First-principles data

When ZrPbSn₂O₆ (Fm3̄m) is calculated with PBEsol, the formation energy is -1.60 eV per atom.
We ran EAM (force field) on AlAg₂Co (P3m1) (+0.75% [112̄0] uniaxial strain) and found that its mean atomic volume is 15.6 Å³/atom.
When Ni₆TaHf (P6̄m2) is calculated with PBEsol, the formation energy is -0.46 eV per atom.
When PtNi3GeSi3 (Pm) (-1.2% biaxial strain in the (001) plane) is calculated with PBE, the longest Si–neighbour distance in the first coordination sphere is 2.701 Å and the strain perpendicular to the (001) plane is 1.292 %.
We ran PET-MAD-S 1.6 (machine-learned potential) on CuNaS (P4/nmm) ((001) plane strained biaxially by +2%) and found that its ΔE vs. the undeformed cell is 3.997 meV per atom and its mean biaxial stress (tension positive) is 1.834 GPa.
We ran PBEsol on AlBNP (R3m) and found that its length of lattice vector a is 3.159 Å, its lattice constant c is 15.89 Å, its crystallographic density Dx is 3.003 g/cm^3 and its mean nearest-neighbor separation is 1.766 Å.
We ran r2SCAN on siderite (iron(II) carbonate) (R3̄c) (+3% [11̄00] uniaxial strain) and found that its net magnetization is 0.80 Bohr magnetons per atom.
When Zn₃Mg₄O₇ (R3̄m) (+3% [11̄00] uniaxial strain) is calculated with PBEsol, the hole conductivity effective mass (directional harmonic mean) is 1.197 m_e, the ΔE vs. the undeformed cell is 6.237 meV per atom and the uniaxial stress (+ tensile, − compressive) is 7.037 GPa.
When Pd₂CoSi₆ (I4/mmm) (at the lattice parameters of CoNi₂Si₆) is calculated with LDA, the density of states N(E) averaged over approximately EF ± 0.2 eV is 0.112 states/eV per atom.
We ran PBEsol on Li₂SiWO₆ (P4/m) and found that its mean atomic volume is 9.5 Å³/atom.
When thortveitite-type indium pyrosilicate (+2% (001) biaxial strain, out-of-plane dimension fixed) is calculated with PBEsol, the mean nearest-neighbor separation is 1.739 Å, the distance from silicon to the closest atom in its first coordination shell is 1.629 Å and the longest Si–neighbour distance in the first coordination sphere is 1.656 Å.
We ran HSE06@PBE on ordered SnS₀.₆Se₁.₄ (P3m1) ((0001) plane strained biaxially by +1.5%) and found that its calculated smallest direct gap is 1.648 eV.
We ran PBEsol on CuK₂AsCl₆ (Fm3̄m) and found that its CBM effective mass is 0.34 m_e.
We ran r2SCAN on Ta₂O₅ (ditantalum pentoxide) (Cm) (+1.5% shear, axes [100] and [010]) and found that its CBM effective mass is 2.31 m_e.
We ran LDA on WMo (Cmmm) (+0.8% biaxial strain in the (100) plane) (remark: without LO-TO splitting) and found that its highest Γ-point phonon frequency is 247 1/cm.
In the lab, unstrained CsSnI3 (Pnma) shows a volume of 43.59 Å³/atom (300 K, diffraction). When alpha-CsSnI3 (Pm-3m) (-1.6% uniaxial strain along [001]) is calculated with r2SCAN+SOC, the mean atomic volume is 48.1 Å³/atom.